* Y2SnN in R-3m: MACE-MPA-0 (machine-learned potential) volume 21.0 Å³/atom
* Sc8Sn2SeS5 in Immm: PBEsol volume 19.2 Å³/atom
* Na6TeSeH2 in Fm-3m: PBEsol+D3(BJ) volume 18.3 Å³/atom
* Ca4BiSb3O14 in C2/m: r2SCAN volume 13.1 Å³/atom
* B₃Si₂Ti₅ in C2/m, #12: r2SCAN volume 13.4 Å³/atom
* Al₄CoGd₂Ge₂ in I4/mmm, #139: MACE-MPA-0 (machine-learned potential) volume 18.9 Å³/atom
* CCo₂ in Pnnm, #58: r2SCAN+rVV10 volume 8.8 Å³/atom; vs expt.: volume = 9.38 Å³/atom (diffraction)
* Co₄Ge₄NbZr in Cmmm, #65: r2SCAN volume 14.0 Å³/atom
* BiKO₅Sr₂ in Immm, #71: r2SCAN+D4 volume 16.9 Å³/atom
* Cr₃Si₄ in I4/mmm, #139: r2SCAN+rVV10 volume 11.5 Å³/atom
* Ag₃Cu₂ in C2/m, #12: r2SCAN volume 15.0 Å³/atom
* AgBiNi₂Pd₄ in P4/mmm, #123: HSE06 volume 15.7 Å³/atom
* Hf₆Se₅Te₇ in Pm, #6: rev-vdW-DF2 volume 28.3 Å³/atom
* Mn₂Zn₅ in C2/c, #15: PBEsol (remark: not the ground state) volume 13.2 Å³/atom
* Al₃CoSn₂Zr₃ in P6̄2m, #189: PBEsol volume 18.5 Å³/atom
* Pt₂Se₃Te in Pmc2₁, #26: PBEsol volume 21.0 Å³/atom
* AlAu₂ in Fm3̄m, #225: EAM (force field) volume 18.7 Å³/atom
* Hf2Zr3C5 in C2/m: SevenNet-0 (machine-learned potential) volume 12.9 Å³/atom
* Ag₃Br₃Cl₂ in Cm, #8: PBEsol volume 25.5 Å³/atom
* Ta2NiSi2 in C2/m: r2SCAN+rVV10 volume 13.8 Å³/atom
* Cs₄O₄Ru in I4/m, #87: r2SCAN+D3(BJ)-ATM (remark: not the ground state) volume 24.2 Å³/atom
* LaCrAs2 in R-3m: MACE-MPA-0 (machine-learned potential) volume 21.7 Å³/atom
* Cd₂HgS₂Se in Imm2, #44: r2SCAN volume 26.7 Å³/atom
* Cu₂PdTi₂Zn₂ in R3̄m, #166: r2SCAN volume 13.9 Å³/atom
* Al₃Ti₂Zn in P6₃/mmc, #194: PBEsol volume 15.3 Å³/atom
* ScCoPtGa in F-43m: PET-OMat-S (machine-learned potential) volume 15.1 Å³/atom
* K₃NbO₂S₂ in Fmm2, #42: rMS-RPBEl volume 30.3 Å³/atom
* CaY2O4 in Fd-3m: r2SCAN volume 15.9 Å³/atom
* SnCd3Se4 in I-42m: r2SCAN volume 31.1 Å³/atom
* AsGa₄Sb₃ in Cm, #8: r2SCAN volume 27.3 Å³/atom
* IrPd₈ in I4/mmm, #139: r2SCAN volume 14.9 Å³/atom
* Co₂Hf₂Zn in Immm, #71: r2SCAN volume 15.1 Å³/atom